Calculated properties

LaSnSbO6 (P-31m) by HSE -> energy difference ΔE with respect to the P312 ordered configuration 40.28 meV/atom
Sn4PbSiN2 (P2/m) by r²SCAN -> electronic density of states near the Fermi level (within about 0.2 eV) 0.388 states/eV per atom
SbS2 (C2/m) by evGW0@r2SCAN -> calculated direct band gap 2.045 eV
HfZr4Hg intermetallic (P4/mmm) by GGA-PBEsol -> ΔH_f -0.10 eV atom⁻¹
barium lead oxide (BaPbO2) (P4/mmm) by LDA -> cell volume per atom 18.3 Å³/atom
C6H4N2O (P2_1/c) by HSE06+D3 -> calculated direct band gap 3.521 eV, hole eff. mass (directional harmonic avg.) 3.692 m_e
Al4GeO4 (Cmc21) by HSE -> lattice parameter a 6.208 Å, unit-cell edge length b 9.046 Å, c lattice constant 9.992 Å, D_calc 2.894 g/cc, mean nearest-neighbor separation 1.858 Å
α-GeSe (Pnma), at 2 GPa by LDA -> cell volume per atom 20.5 Å³/atom; vs measured: GeSe (Pnma) at ambient pressure: volume = 22.57 Å³/atom (diffraction)
TaPd6Zn (P4/mmm), at 9 GPa by r²SCAN -> calculated band-gap energy 0.00 eV
tantalum arsenide (TaAs) (I4_1md), -1% uniaxial strain along [100] by optPBE-vdW -> cell volume per atom 17.8 Å³/atom
Li2Se2SbPS2 (Pm) by HSE (remark: doubtful: it includes the strain energy of another functional's geometry) -> ΔH_f -0.62 eV atom⁻¹
vanadium tantalum silicide (V2Ta3Si4) (P2_1/c) by r2SCAN+SOC -> ΔH_f -0.57 eV atom⁻¹
cerium cobalt nickel antimonide (CeCoNiSb2) (P4/nmm) by GGA-PBEsol (remark: doubtful) -> electronic density of states near the Fermi level (within about 0.2 eV) 1.621 states/eV per atom
lithium zirconium carbide (LiZr3C2) (P6_3/mmc) by SOGGA -> electronic density of states near the Fermi level (within about 0.4 eV) 0.571 states/eV per atom
bismuth iron aluminum oxide (Bi2FeAlO6) (P4/mmm) by SevenNet-0 (machine-learned potential) -> cell volume per atom 11.6 Å³/atom
YAg2Ga2 intermetallic (I4/mmm) by SCAN+rVV10 -> cell volume per atom 19.1 Å³/atom